Calculated properties

Crystal	Symmetry	Case	Functional	Remark	Result	experiment
In6PAs4Sb	R3	-1% uniaxial strain along [1-100]	PBE	-	a-axis length 7.552 Å; lattice parameter c 21.67 Å; crystallographic density Dx 5.276 g/cm3; mean nearest-neighbor separation 2.652 Å; shortest As–X distance (X in the first shell) 2.670 Å; longest As–neighbour distance in the first coordination sphere 2.702 Å	-
Sc2GeHfO7	Cm	-	r2SCAN	doubtful	a-axis length 6.602 Å	-
MnBi2P2I2	R-3m	-0.5% biaxial strain in the (0001) plane	rev-vdW-DF2	-	a-axis length 4.028 Å; lattice parameter c 41.07 Å; crystallographic density Dx 6.810 g/cm3; mean nearest-neighbor separation 2.881 Å; shortest P–X distance (X in the first shell) 2.676 Å; longest P–neighbour distance in the first coordination sphere 2.832 Å	-
CoAuAgPb	No. 166	under an applied pressure of 5 GPa	PBE	-	a-axis length 4.620 Å; lattice parameter c 22.80 Å; crystallographic density Dx 13.50 g/cm3; mean nearest-neighbor separation 2.765 Å; average nearest-neighbor distance at the 8-coordinate Co site 2.797 Å	-
TiMo3Al2C2	No. 156	-	PBEsol	-	a-axis length 3.000 Å; lattice parameter c 13.42 Å; crystallographic density Dx 6.571 g/cm3; mean nearest-neighbor separation 2.258 Å; shortest Mo–X distance (X in the first shell) 2.098 Å; longest Mo–neighbour distance in the first coordination sphere 2.102 Å	-
alpha-tungsten diphosphide	-	+2% strain applied along the [001] axis	PBEsol	-	a-axis length 8.458 Å; length of lattice vector b 3.135 Å; lattice parameter c 7.601 Å; crystallographic density Dx 9.331 g/cm3; mean nearest-neighbor separation 2.383 Å; shortest P–X distance (X in the first shell) 2.191 Å	WP2 (alpha, monoclinic OsGe2-type, C2/m): a = 8.49, b = 3.162, c = 7.456 Å (single crystal, single-crystal X-ray diffraction, on the paper's own axes); unstrained WP2 (α, C2/m): density = 9.3 g/cm³
BaLaGaO4	No. 107	-1.5% strain applied along the [001] axis	PBE	-	a-axis length 3.992 Å; lattice parameter c 12.80 Å; crystallographic density Dx 6.674 g/cm3; mean nearest-neighbor separation 2.168 Å; shortest O–X distance (X in the first shell) 2.001 Å; strain averaged over the two transverse directions 0.523 %	-
CaCdMo2O8	No. 82	-	PBEsol	-	a-axis length 5.170 Å; lattice parameter c 11.18 Å; crystallographic density Dx 5.248 g/cm3; mean nearest-neighbor separation 1.877 Å; shortest Cd–X distance (X in the first shell) 2.390 Å; longest Cd–neighbour distance in the first coordination sphere 2.424 Å	-
Cd2HgS2Se	P3m1	at 1 GPa	PBE	-	a-axis length 4.249 Å; lattice parameter c 20.80 Å; crystallographic density Dx 5.806 g/cm3; mean nearest-neighbor separation 2.590 Å; shortest Se–X distance (X in the first shell) 2.638 Å; longest Se–neighbour distance in the first coordination sphere 2.673 Å	-
HfNb2CN2	No. 156	(0001) biaxial strain, ε = +1.5%	LDA	-	a-axis length 3.177 Å; lattice parameter c 7.540 Å; crystallographic density Dx 10.19 g/cm3; mean nearest-neighbor separation 2.211 Å; shortest C–X distance (X in the first shell) 2.217 Å; longest C–neighbour distance in the first coordination sphere 2.249 Å	-
Ta2MoCo9	R-3m	-0.8% uniaxial strain along [0001]	PBEsol	-	a-axis length 5.073 Å; lattice parameter c 18.27 Å; crystallographic density Dx 12.09 g/cm3; mean nearest-neighbor separation 2.448 Å; shortest Mo–X distance (X in the first shell) 2.518 Å; longest Mo–neighbour distance in the first coordination sphere 2.537 Å	-
Ta5NbN6	Cm	-1% uniaxial strain along [010]	PBE	-	a-axis length 10.49 Å; length of lattice vector b 5.788 Å; lattice parameter c 5.245 Å; crystallographic density Dx 13.03 g/cm3; mean nearest-neighbor separation 2.091 Å; shortest N–X distance (X in the first shell) 2.052 Å	-
ordered Hf0.5Ti0.5Ge0.5Si1.5	No. 5	-	PBEsol	-	a-axis length 4.938 Å; length of lattice vector b 8.442 Å; lattice parameter c 5.022 Å; crystallographic density Dx 6.977 g/cm3; mean nearest-neighbor separation 2.596 Å; cell angle beta (conventional cell) 119.4 °	-
Y2CdS4 thiospinel	-	-	r2SCAN	-	a-axis length 11.25 Å; crystallographic density Dx 3.905 g/cm3; mean nearest-neighbor separation 2.617 Å; shortest Y–X distance (X in the first shell) 2.737 Å; longest Y–neighbour distance in the first coordination sphere 2.737 Å	a = 11.172 Å (spinel), density = 3.94 g/cm³ (spinel, calculated from X-ray cell)
ordered CdS0.75Se0.25	No. 156	(0001) biaxial strain, ε = -1.5%	PBE	-	a-axis length 4.181 Å; lattice parameter c 14.02 Å; crystallographic density Dx 4.887 g/cm3; mean nearest-neighbor separation 2.572 Å; shortest Se–X distance (X in the first shell) 2.634 Å; longest Se–neighbour distance in the first coordination sphere 2.678 Å	-
Ti	Im-3m	at 3 GPa	PBE	-	a-axis length 3.221 Å; crystallographic density Dx 4.758 g/cm3; mean nearest-neighbor separation 2.789 Å; shortest Ti–X distance (X in the first shell) 2.789 Å; longest Ti–neighbour distance in the first coordination sphere 2.789 Å; volumetric change -2.655 %	Ti (BCC, Im-3m) at ambient pressure: a = 3.32 Å (above 882 C); Ti (β, bcc, Im-3m) at ambient pressure: density = 4.35 g/cm³ (high-temperature phase)
titania	No. 62	(001) biaxial strain, ε = -1.5%	PBE	-	a-axis length 5.888 Å; length of lattice vector b 3.715 Å; lattice parameter c 9.226 Å; crystallographic density Dx 2.629 g/cm3; mean nearest-neighbor separation 1.831 Å; shortest Ti–X distance (X in the first shell) 1.774 Å	unstrained TiO2 (rutile, P42/mnm): density = 4.1 g/cm³ (powder)
wurtzite cadmium telluride	-	-0.5% strain applied along the [0001] axis	PBE	-	a-axis length 4.682 Å; lattice parameter c 7.628 Å; crystallographic density Dx 5.505 g/cm3; mean nearest-neighbor separation 2.864 Å; shortest Te–X distance (X in the first shell) 2.864 Å; longest Te–neighbour distance in the first coordination sphere 2.866 Å	unstrained CdTe (wurtzite, P63mc): a = 4.57, c = 7.47 Å (298 K), density = 5.9 g/cm³ (300 K)
gallium(III) arsenide	-	-	PBE	-	a-axis length 5.750 Å; crystallographic density Dx 5.054 g/cm3; mean nearest-neighbor separation 2.490 Å	a = 5.649 Å (zincblende), density = 5318 kg/m³ (sphalerite)
Gd2SiMoO8	No. 82	(001) biaxial strain, ε = -1.5%	PBEsol	-	a-axis length 4.989 Å; lattice parameter c 11.21 Å; crystallographic density Dx 6.742 g/cm3; mean nearest-neighbor separation 1.820 Å; shortest O–X distance (X in the first shell) 1.666 Å; longest O–neighbour distance in the first coordination sphere 1.775 Å	-
Tm3Mn2C6	No. 176	-	PBE	-	a-axis length 8.034 Å; lattice parameter c 4.890 Å	-
Na4AuFeO5	No. 63	-	PBE+U	-	a-axis length 9.694 Å; length of lattice vector b 5.897 Å; lattice parameter c 10.56 Å	-
Co3Fe	No. 221	-	PBEsol	-	a-axis length 3.487 Å; crystallographic density Dx 9.114 g/cm3; mean nearest-neighbor separation 2.465 Å	-
HfWO5	No. 25	(001) biaxial strain, ε = +1%	r2SCAN	-	a-axis length 3.885 Å; length of lattice vector b 13.34 Å; lattice parameter c 3.871 Å; crystallographic density Dx 7.320 g/cm3; mean nearest-neighbor separation 1.893 Å; shortest O–X distance (X in the first shell) 1.773 Å	-
Sc3InN4	C2/m	-2% biaxial strain in the (001) plane	PBE	-	a-axis length 10.47 Å; length of lattice vector b 3.174 Å; lattice parameter c 5.657 Å; crystallographic density Dx 5.472 g/cm3; mean nearest-neighbor separation 2.222 Å; shortest N–X distance (X in the first shell) 2.199 Å	-
ordered Mg0.125Cd0.375Zn0.5O	No. 156	+0.5% strain applied along the [0001] axis	PBE	-	a-axis length 3.391 Å; lattice parameter c 22.55 Å; crystallographic density Dx 5.554 g/cm3; mean nearest-neighbor separation 2.031 Å; shortest Cd–X distance (X in the first shell) 2.182 Å; longest Cd–neighbour distance in the first coordination sphere 2.242 Å	-
ReSnS2Te2	No. 44	-	PBEsol	-	a-axis length 6.843 Å; length of lattice vector b 8.483 Å; lattice parameter c 11.27 Å; crystallographic density Dx 6.340 g/cm3; mean nearest-neighbor separation 2.519 Å	-
Sb2AsPF	C2/m	+1% biaxial strain in the (001) plane	PBE+D3(BJ)	-	a-axis length 11.00 Å; length of lattice vector b 3.957 Å; lattice parameter c 11.22 Å; crystallographic density Dx 5.569 g/cm3; mean nearest-neighbor separation 2.378 Å; shortest As–X distance (X in the first shell) 2.477 Å	-
TaMoAs2I2	No. 8	-	PBE+D3(BJ)	-	a-axis length 12.86 Å; length of lattice vector b 3.490 Å; lattice parameter c 6.058 Å; crystallographic density Dx 8.419 g/cm3; mean nearest-neighbor separation 2.626 Å; cell angle beta (conventional cell) 99.02 °	-
Ti2NbVSi4	No. 47	(001) biaxial strain, ε = +3%	PBE	-	a-axis length 3.619 Å; length of lattice vector b 4.530 Å; lattice parameter c 7.315 Å; crystallographic density Dx 4.873 g/cm3; mean nearest-neighbor separation 2.554 Å; shortest Si–X distance (X in the first shell) 2.518 Å	-
In6MnSi2O9	Fm-3m	-	PBE+U	-	a-axis length 10.19 Å	-
PdTaNbSe6	No. 8	(001) biaxial strain, ε = +1.5%	r2SCAN+rVV10	-	a-axis length 12.80 Å; length of lattice vector b 3.433 Å; lattice parameter c 10.49 Å; crystallographic density Dx 6.907 g/cm3; mean nearest-neighbor separation 2.530 Å; shortest Ta–X distance (X in the first shell) 2.611 Å	-